- wurtzite CdO (#186): HSE06 calculated band gap 1.09 eV [lab value: CdO (Fm-3m): optical gap 2.3 eV (undoped)]
- VOBr, two-dimensional (2D) nanosheet, +0.75% biaxial strain in its plane: HSE06 calculated band gap 2.47 eV
- orthorhombic GeSiO₄ (#65), +3% biaxial strain in the (001) plane: LDA (remark: without LO-TO splitting) highest zone-center phonon 839 cm-1
- monoclinic GaInO3 (C2/m): SevenNet-0+D3(BJ) (machine-learned potential) volume 12.6 Å³/atom [lab value: GaInO3 (P63/mmc): volume 11.42 Å³/atom (diffraction)]
- monoclinic MgSiO₃ (#8), -1.5% biaxial strain in the (100) plane: rigid-ion Morse (force field) volume 10.0 Å³/atom [lab value: unstrained MgSiO3 (Pbca): volume 10.42 Å³/atom (diffraction)]
- trigonal Ti₃Mo₃Al₂C₄ (#156): MACE-MPA-0 (machine-learned potential) bulk modulus 202 GPa
- GaAl2As3 (P3m1): PBE shear modulus (Hill average) 40.12 GPa, Young's modulus (Hill average) 99.90 GPa
- PdIrGe (P4/nmm): SevenNet-l3i5 (machine-learned potential) volume 16.2 Å³/atom